monoclinic CrLa2O2Br4 in P2_1, #4 was studied in r2SCAN+U, where its largest atomic moment equals 3.04 μB, its magnetisation equals 0.00 T and its lead of parallel spins over the best other order equals -0.8 meV per magnetic atom.

orthorhombic CrBa2O4 in Pnma, #62 was studied in r2SCAN+U, where its largest atomic moment equals 1.48 μB, its magnetisation equals 0.00 T and its lead of parallel spins over the best other order equals -1 meV per magnetic atom.

Within r2SCAN+rVV10, Eu2CoO4 in I4/mmm is found to have a largest atomic moment of 6.29 μB, a magnetisation of 1.81 T, a size of the spin polarisation at Fermi level of 98 % and a lead of parallel spins over the best other order of 5 meV per magnetic atom.

Within r2SCAN, Gd2Co7-type Ni7La2 (remark: the magnetic order is undecided) is found to have a largest atomic moment of 0.46 μB, a magnetisation of 0.12 T, a size of the spin polarisation at Fermi level of 42 % and a lead of parallel spins over the best other order of 1 meV per magnetic atom. As measured, Ni7La2 (P63/mmc) has a saturation moment per atom of 0.08556 μB (in a saturating field, 4.2 K, magnetisation extrapolated from high field). As measured, Ni7La2 (hexagonal Ce2Ni7 type, P63/mmc) has an ordered moment of 0.08 μB (powder, for Ni, magnetization curves).

Within r2SCAN, monoclinic NpF4 in C2/m, #12 is found to have a largest atomic moment of 2.60 μB, a magnetisation of 0.00 T and a lead of parallel spins over the best other order of 0.0 meV per magnetic atom.

tetragonal NiCu3S4 in I-42m, #121 was studied in r2SCAN (remark: the magnetic order is undecided), where its largest atomic moment equals 1.04 μB, its magnetisation equals 0.13 T, its size of the spin polarisation at Fermi level equals 7 % and its lead of parallel spins over the best other order equals 4 meV per magnetic atom.

FrFeF3 in C2/m was studied in r2SCAN+U, where its largest atomic moment equals 3.50 μB, its magnetisation equals 0.00 T and its lead of parallel spins over the best other order equals -10 meV per magnetic atom.

rhombohedral CrLaLi3N3 in R-3, #148 was studied in r2SCAN, where its largest atomic moment equals 0.96 μB, its magnetisation equals 0.00 T and its lead of parallel spins over the best other order equals -240 meV per magnetic atom.

triclinic Cu3Mo2O10H2 in P-1, #2 was studied in r2SCAN, where its largest atomic moment equals 0.69 μB, its magnetisation equals 0.00 T and its lead of parallel spins over the best other order equals -2 meV per magnetic atom.

tetragonal CoMnThGe2 in I4/mmm, #139 was studied in r2SCAN (remark: the magnetic order is undecided), where its largest atomic moment equals 3.89 μB, its magnetisation equals 0.49 T, its size of the spin polarisation at Fermi level equals 22 % and its lead of parallel spins over the best other order equals 3 meV per magnetic atom.

Within r2SCAN+rVV10, orthorhombic Ti7Cl16 in Pnnm, #58 (remark: the magnetic order is undecided) is found to have a largest atomic moment of 1.39 μB and a magnetisation of 0.00 T.

Within r2SCAN+rVV10, cubic VCsCl3 in Pm-3m, #221 is found to have a largest atomic moment of 2.49 μB, a magnetisation of 0.00 T and a lead of parallel spins over the best other order of -57 meV per magnetic atom. As measured, VCsCl3 (P63/mmc) has an ordered moment of 1.97 μB (for V, extrapolated to 0 K, by neutron scattering).

Within PBE, cubic VMnCs2Cl6 in Fm-3m, #225 is found to have a largest atomic moment of 4.34 μB, a magnetisation of 0.00 T and a lead of parallel spins over the best other order of -12 meV per magnetic atom.

Within r2SCAN+U+rVV10, orthorhombic Mn5Na2K3O10 in Pmmn, #59 is found to have a largest atomic moment of 3.31 μB, a magnetisation of 0.00 T and a lead of parallel spins over the best other order of -64 meV per magnetic atom.

trigonal Mn2As2O7 in P-31m, #162 was studied in r2SCAN+U, where its largest atomic moment equals 4.25 μB, its magnetisation equals 0.00 T and its lead of parallel spins over the best other order equals -56.5 meV per magnetic atom.

Within r2SCAN, rhombohedral Nb4GdC5 in R-3m, #166 is found to have a largest atomic moment of 6.91 μB, a magnetisation of 0.67 T, a size of the spin polarisation at Fermi level of 2 % and a lead of parallel spins over the best other order of 6 meV per magnetic atom.